crystal; symmetry; case; expt.; functional; remark; result
Fe3Co2Mn; P-3m1, no. 164; (10-10)-plane biaxial strain: +2%; -; GGA-PBEsol; doubtful; lattice strain perpendicular to the (10-10) planes -1.429 %
CuCo2InO4; C2/m; -1% biaxial strain in the (001) plane; -; PET-OMat-S (machine-learned potential); -; V/N 10.9 Å3/atom
beta-nickel monoaluminide; -; under uniaxial strain of +2.4% in the [001] direction; unstrained NiAl (Pm-3m): volume 11.96 Å³/atom (diffraction); EAM (force field); -; V/N 11.4 Å3/atom
Be5ZnO6; Cm, no. 8; -; -; SevenNet-0+D3(BJ) (machine-learned potential); -; V/N 7.6 Å3/atom
MgNbC2; P4/mmm, no. 123; -; -; GGA-PBEsol; without LO-TO splitting; highest-frequency Γ mode without LO–TO splitting 594 cm⁻¹
Na5NiSO2; P4/mmm; -; volume 18.99 Å³/atom (diffraction); MACE-MPA-0 (machine-learned potential); -; V/N 19.8 Å3/atom
CuPt-ordered GaP0.5As0.5; R3m, no. 160; under uniaxial strain of -1% in the [11-20] direction; -; GGA-PBE; -; V/N 22.1 Å3/atom
InAlSe2Te; Cm, no. 8; under uniaxial strain of -0.75% in the [100] direction; -; PBE+D3(BJ); -; "longest Te bond length in the first coordination shell 3.240 Å; average strain perpendicular to the loading direction 0.164 %"
aluminium arsenide; -; under uniaxial strain of -2% in the [111] direction; unstrained AlAs (cubic, F-43m): a = 5.662 Å, density 3.76 g/cm³ (300 K); GGA-PBE; -; "unit-cell parameter a 5.710 Å; mass density 3.637 g cm⁻³; mean nearest-neighbour (NN) spacing 2.457 Å; distance from aluminum to the closest atom in its first coordination shell 2.457 Å; longest Al bond length in the first coordination shell 2.478 Å; average strain perpendicular to the loading direction 0.413 %"
8H-zinc(II) sulfide; -; (10-10)-plane biaxial strain: -1.5%; unstrained ZnS (8H, P63mc): band gap 3.83 eV; HSE03; -; calculated energy gap 3.09 eV
titanium(III) nitride; -; same cell size and shape as ZrN; -; GGA-PBE; without LO-TO splitting; highest-frequency Γ mode without LO–TO splitting 243 cm⁻¹
Mn2CoNi; P2/m, no. 10; (001) in-plane biaxial strain of +2.4%, no out-of-plane cell relaxation; -; r²SCAN; -; "near-Fermi-level density of states (DOS, window half-width ≈ 0.2 eV) 1.669 states/eV per atom; avg. Fermi velocity vF 2.494 10⁵ m/s"
Sc2YAlN4; Pmmm, no. 47; at p = 5 GPa; -; GGA-PBEsol; doubtful: the gap is so narrow that the bands may be crossed or inverted; calculated minimum direct energy gap 0.179 eV
CoPtNi2Si4; Pm, no. 6; (010)-plane biaxial strain: +2%; -; GGA-PBE; -; "near-Fermi-level density of states (DOS, window half-width ≈ 0.4 eV) 0.308 states/eV per atom; E(ε) − E(0) 4.998 meV/atom; mean in-plane normal stress in the tension-positive convention 3.064 GPa"
ordered Si0.5Ge0.25Sn0.25; Cm, no. 8; -; -; GGA-PBEsol; -; V/N 23.9 Å3/atom
ordered K0.5Na0.5Co2Se2; C2/m, no. 12; -; -; GGA-PBE; -; "distance from cobalt to the closest atom in its first coordination shell 2.334 Å; longest Co bond length in the first coordination shell 2.363 Å"
alpha-Ga2O3; R-3c; -; Ga2O3 (β, monoclinic, C2/m): formation enthalpy -1089.1 kJ/mol; GGA-PBE; -; formation energy -1.81 eV atom⁻¹
Rb2PtGe2; P-3m1, no. 164; -; -; r²SCAN; doubtful: the gap is so narrow that the bands may be crossed or inverted; calculated energy gap 0.07 eV
La2NiZnO6; R-3, no. 148; under uniaxial strain of -1.5% in the [0001] direction; -; GGA-PBEsol; -; "unit-cell parameter a 5.524 Å; cell parameter along the c axis 12.82 Å; mass density 7.320 g cm⁻³; mean nearest-neighbour (NN) spacing 2.000 Å; distance from nickel to the closest atom in its first coordination shell 1.877 Å; longest Ni bond length in the first coordination shell 1.877 Å"
TiNbN2; P4/mmm, no. 123; -; -; GGA-PBEsol; -; V/N 9.9 Å3/atom
Hf2Zr2SnO10; R-3m, no. 166; -; -; PBEsol0; -; calculated minimum direct energy gap 5.499 eV
chromium(III) nitride; I4/mmm, no. 139; (100)-plane biaxial strain: +2.4%; -; GGA-PBEsol; -; calculated energy gap 0.00 eV
ordered Mg0.75Zn0.25S; Pm-3m, no. 221; -; -; r²SCAN; -; lowest zone-centre optic mode frequency (negative when imaginary) 28.91 cm⁻¹
ordered SrZr0.5Ti0.5O3; Fm-3m, no. 225; (111)-plane biaxial strain: -1%; -; GGA-PBEsol; -; V/N 12.7 Å3/atom